DFT results

## AgCr₄MnSe₈ in F-43m, No. 216
r²SCAN results
DOS within ~0.4 eV of E_F: 0.254 states/eV per atom
spin polarization near the Fermi level: 68.75 %
highest spin magnetic moment among all atomic sites: 4.261 Bohr magnetons

## LiZrCoPb in P4/nmm
r²SCAN results
DOS within ~0.4 eV of E_F: 0.681 states/eV per atom

## Sn₅Ge₁₀Pb in P3m1, No. 156, +2% biaxial strain parallel to (0001)
rMS-RPBEl results
DOS within ~0.4 eV of E_F: 0.118 states/eV per atom

## V₄O₉ in Pnma, No. 62
TM results
remark: doubtful: the average over energy may be far from the value at the Fermi level itself, and can even change the other way
DOS within ~0.4 eV of E_F: 0.203 states/eV per atom

## NbFe2Au8 in C2/m, on the lattice of NbFe2Pd8
r²SCAN results
DOS within ~0.4 eV of E_F: 0.472 states/eV per atom
spin polarization near the Fermi level: -32.97 %
highest spin magnetic moment among all atomic sites: 3.132 Bohr magnetons

## TiNiSi-type MnCoSi, under uniaxial strain of +2% in the [010] direction
LAK results
DOS within ~0.4 eV of E_F: 0.238 states/eV per atom
spin polarization near the Fermi level: 27.13 %
highest spin magnetic moment among all atomic sites: 3.476 Bohr magnetons
measured: unstrained MnCoSi (Pnma): ordered moment 2.6 μB (for Mn, 4.2 K, neutron diffraction)

## MnFe₄Ni₁₅ in P4/mmm, No. 123
PBEsol results
DOS within ~0.4 eV of E_F: 0.867 states/eV per atom
spin polarization near the Fermi level: -43.46 %
highest spin magnetic moment among all atomic sites: 3.234 Bohr magnetons

## Zr₂CrMnCo₂ in Cmcm, No. 63
WC results
remark: doubtful
DOS within ~0.4 eV of E_F: 1.159 states/eV per atom
spin polarization near the Fermi level: -6.98 %
highest spin magnetic moment among all atomic sites: 1.631 Bohr magnetons